Q: What does DFT (LDA) give for GaAl5Sb3As3 in P3m1 (remark: doubtful: it includes the strain energy of another functional's geometry)?
A: The ΔE_f is -0.27 eV per atom.

Task: estimate the r2SCAN+rVV10 result for In2Ge4O11 in P-1.
Answer: m_e* 0.33 m_e

Task: estimate the rev-vdW-DF2 result for GaAsP2S6 in P2_1.
Answer: calculated lowest direct bandgap 0.921 eV

Task: estimate the SevenNet-l3i5 (machine-learned potential) result for NbSiO4 in Cmmm.
Answer: VRH shear modulus G 124.7 GPa and E_Hill 323.1 GPa

Q: What does PBE0@PBE give for γ-Sn3N4 (pressure: 6 GPa)?
A: The calculated VBM–CBM gap is 2.54 eV.
In experiments on Sn3N4 (Fd-3m) at ambient pressure, the band gap is 1.6 eV (powder, soft X-ray absorption and emission spectroscopy).

Task: estimate the TPSS result for IrRhCo2 in Cm (+1% uniaxial strain along [010]).
Answer: average DOS within approximately ±0.2 eV of the Fermi level 1.419 states/eV per atom, average v_F 2.992 10⁵ m/s, spin polarization P close to the Fermi level -6.12 % and max. atomic spin moment m_s 1.381 Bohr magnetons

Task: estimate the PBE+D3 result for BaCaF2Cl2 in R3m.
Answer: m_e* 0.53 m_e

Q: What does WC give for Co3Au3Sn2 in Amm2?
A: The calculated VBM–CBM gap is 0.00 eV.